Computed values

r²SCAN run on hexagonal YPO4 finished: volume = 14 Å^3/atom [lab value: YPO4 (I41/amd): volume 11.87 Å³/atom (diffraction)]
r²SCAN run on SnAuSm3S7 (space group P6_3) finished: volume = 22 Å^3/atom